r2SCAN, averaged at 300 K predicts that CdI4Pb (space group P2/m) has a mean hole effective mass m_h* of 1.17 m0.
HSE06 hybrid DFT gives chalcopyrite AgGaS2 a calculated minimum direct band gap of 2.29 eV. As measured, it has a band gap of 2.7 eV (300 K, thermal gap).
r2SCAN+rVV10 predicts that CsF2I (space group R-3m) has a magnetic moment per atom of 0.00 Bohr magnetons per atom.
rev-vdW-DF2 predicts that Ga2AsSeCl (space group Pmn21) has a calculated electronic band gap of 1.20 eV.
r2SCAN meta-GGA gives Be7FNbO9 (space group P2) a D_calc of 3.48 g/cm³, an E_compound − E_competing phases of 31 meV per atom and an E_coh per atom of 6.28 eV per atom.
DFT (PBEsol) gives Sr2Cd (space group I4/mmm) a logarithmically averaged phonon energy ħω_log of 8.1 meV and a λ⟨ω²⟩ of 19 meV².
r2SCAN meta-GGA gives La2SbSnTe2 (space group P-4m2) a cell volume per atom of 31.6 Å³/atom.
r2SCAN+rVV10 predicts that Br3HgTl (space group Pnma) (remark: without LO-TO splitting) has a top zone-centre optical mode of 198 cm⁻¹.
r2SCAN meta-GGA predicts that CTi6 (space group R-3m) has a cell volume per atom of 15.7 Å³/atom.
r2SCAN meta-GGA predicts that LiSrH2I (space group P4/nmm) has a magnetic moment per atom of 0.00 Bohr magnetons per atom.
r2SCAN, for the best-conducting or the mean polarisation gives GePd2Te6 (space group P-3m1) a lowest plasmon resonance energy (max-conductivity or avg. polarization) of 18.48 eV.
r2SCANh gives I2NaO6Tl (space group R3) a cell volume per atom of 17.4 Å³/atom.
r2SCAN+rVV10 gives Bi2ILaO4 (space group P4/mmm) an ε(0) of 29.9.
r2SCAN meta-GGA predicts that ClIZn (space group Cmc2_1) has a D_calc of 3.81 g/cm³, an E_compound − E_competing phases of 0 meV per atom and an E_coh per atom of 2.39 eV per atom.
r2SCAN, averaged at 300 K gives NaHf2N3 (space group I4/mmm) a mean hole effective mass m_h* of 0.656 m0.
r2SCAN meta-GGA predicts that SnO2 (space group C2/m) has a cell volume per atom of 12.8 Å³/atom. When SnO2 (P42/mnm) is measured, the volume is 11.92 Å³/atom (diffraction).
r2SCAN meta-GGA predicts that ZnIn2SeS3 (space group P21/m) has a cell volume per atom of 24.6 Å³/atom.
r2SCAN+rVV10 predicts that AgFeSe2 (space group Pmc2_1) has a calculated minimum direct band gap of 0.87 eV.
r2SCAN meta-GGA gives H3LiO5Se (space group Cc) a D_calc of 2.42 g/cm³, an E_compound − E_competing phases of 20 meV per atom and an E_coh per atom of 3.65 eV per atom.
HSE06 hybrid DFT gives O12PbSi5 (space group C2/m) a calculated electronic band gap of 4.48 eV.
r2SCAN meta-GGA predicts that Cs2O2Sr (space group Ibam) has a magnetic moment per atom of 0.00 Bohr magnetons per atom.
r2SCAN meta-GGA gives MoSbTi4 (space group Cmmm) a cell volume per atom of 17.1 Å³/atom.
r2SCAN+rVV10 predicts that ClK2LiO (space group P4/mmm) has a cell volume per atom of 20.7 Å³/atom.
r2SCAN meta-GGA gives KNO2 (space group Imm2) (remark: without LO-TO splitting) a top zone-centre optical mode of 1355 cm⁻¹.
HSE06 hybrid DFT gives KScTe2 (space group R-3m) a formation energy of -1.45 eV per atom.
HSE06, of the electrons alone, at long wavelengths gives BiCsO7Ta2 (space group Pmc2_1) a Δn of 0.098 and a refractive index of 1.984.
r2SCAN meta-GGA gives SrPt2Sb2 (space group P4/nmm) a formation energy of -0.85 eV per atom.
r2SCAN+rVV10 predicts that F4K2OTi (space group P4mm) has a D_calc of 2.78 g/cm³, an E_compound − E_competing phases of 40 meV per atom and an E_coh per atom of 5.04 eV per atom.
r2SCAN meta-GGA gives Ra2SrHf3O9 (space group P21/c) a D_calc of 9.24 g/cm³, an E_compound − E_competing phases of 11 meV per atom and an E_coh per atom of 6.88 eV per atom.
r2SCAN+rVV10 gives alpha-TiNI (space group Pmmn) a cell volume per atom of 20.8 Å³/atom. Experiment gives it a volume of 20.68 Å³/atom (diffraction).
r2SCAN with independent particles and HSE06's gap, at 589 nm predicts that Na3TaO4 (space group C2/m) (gap: HSE06, wavelength: 589, thickness: 500) has a refractive index at 589 nm (for photon energies below the direct gap) of 1.71 and a double refraction at 589 nm (if that is longer than the direct-gap wavelength) of 0.016.
r2SCAN meta-GGA predicts that Sr3(AsO4)2 (space group R-3m) has a D_calc of 4.96 g/cm³, an E_compound − E_competing phases of -162 meV per atom and an E_coh per atom of 5.12 eV per atom.